{"compound": "Ag₄ZnTeO₆", "space_group": "P3₁12", "method": "a learned potential, on a structure that the potential relaxed and DFT didn't", "volume by a learned potential, on a structure that it relaxed and DFT didn't [Å³ per atom]": 13.85, "formation energy by a learned potential, on a structure that it relaxed and DFT didn't [eV per atom]": -0.759, "energy above rivals by a learned potential, on a structure that it relaxed and DFT didn't [meV per atom]": 27}
{"compound": "AgSn₅Sb₃P", "space_group": "Cm", "method": "a learned potential, on a structure that the potential relaxed and DFT didn't", "volume by a learned potential, on a structure that it relaxed and DFT didn't [Å³ per atom]": 25.55, "formation energy by a learned potential, on a structure that it relaxed and DFT didn't [eV per atom]": 0.031, "energy above rivals by a learned potential, on a structure that it relaxed and DFT didn't [meV per atom]": 70}
{"compound": "ordered Na₀.₅Li₁.₅Bi", "space_group": "P6₃/mmc", "method": "a learned potential, on a structure that the potential relaxed and DFT didn't", "volume by a learned potential, on a structure that it relaxed and DFT didn't [Å³ per atom]": 22.93, "formation energy by a learned potential, on a structure that it relaxed and DFT didn't [eV per atom]": -0.499, "energy above rivals by a learned potential, on a structure that it relaxed and DFT didn't [meV per atom]": 48}
{"compound": "Sc₂GeS", "space_group": "I4₁/amd", "method": "a learned potential, on a structure that the potential relaxed and DFT didn't", "volume by a learned potential, on a structure that it relaxed and DFT didn't [Å³ per atom]": 19.19, "formation energy by a learned potential, on a structure that it relaxed and DFT didn't [eV per atom]": -1.477, "energy above rivals by a learned potential, on a structure that it relaxed and DFT didn't [meV per atom]": 14}
{"compound": "K₂CaRhAl", "space_group": "P4/nmm", "method": "a learned potential, on a structure that the potential relaxed and DFT didn't", "volume by a learned potential, on a structure that it relaxed and DFT didn't [Å³ per atom]": 37.37, "formation energy by a learned potential, on a structure that it relaxed and DFT didn't [eV per atom]": -0.331, "energy above rivals by a learned potential, on a structure that it relaxed and DFT didn't [meV per atom]": 125}
{"compound": "LiLuMg2Si2", "space_group": "P-3m1", "method": "a learned potential, on a structure that the potential relaxed and DFT didn't", "volume by a learned potential, on a structure that it relaxed and DFT didn't [Å³ per atom]": 18.60, "formation energy by a learned potential, on a structure that it relaxed and DFT didn't [eV per atom]": -0.383, "energy above rivals by a learned potential, on a structure that it relaxed and DFT didn't [meV per atom]": 55}
{"compound": "diantimony trioxide", "space_group": "Cc", "measured": "Sb2O3 (Fd-3m): volume 17.10 Å³/atom (diffraction); Sb2O3 (cubic, Fd-3m): formation enthalpy -708.8 kJ/mol (298 K)", "method": "a learned potential, on a structure that the potential relaxed and DFT didn't", "volume by a learned potential, on a structure that it relaxed and DFT didn't [Å³ per atom]": 16.29, "formation energy by a learned potential, on a structure that it relaxed and DFT didn't [eV per atom]": -1.460, "energy above rivals by a learned potential, on a structure that it relaxed and DFT didn't [meV per atom]": 27}
{"compound": "RbPtTl", "space_group": "P4/nmm", "method": "a learned potential, on a structure that the potential relaxed and DFT didn't", "volume by a learned potential, on a structure that it relaxed and DFT didn't [Å³ per atom]": 33.63, "formation energy by a learned potential, on a structure that it relaxed and DFT didn't [eV per atom]": -0.056, "energy above rivals by a learned potential, on a structure that it relaxed and DFT didn't [meV per atom]": 72}